HSE03 gives MnPS3 in C2/m (-4.5% uniaxial strain along [100]) a magnetic moment of 0.00 μB per atom.
As measured, unstrained Ni3Fe (Pm-3m) has a volume of 11.14 Å³/atom (diffraction). rev-vdW-DF2 predicts that L12 Ni3Fe (under biaxial strain of +1% in the (001) plane) has a volume of 10.9 Å³ per atom.
GGA-PBEsol gives LiMnVF6 in P42nm, No. 102 a magnetic moment of 0.78 μB per atom.
PBE+D3(BJ) gives Ta2W2Se5Te3 in P3m1 (-0.75% biaxial strain in the (0001) plane) a volume of 21.8 Å³ per atom.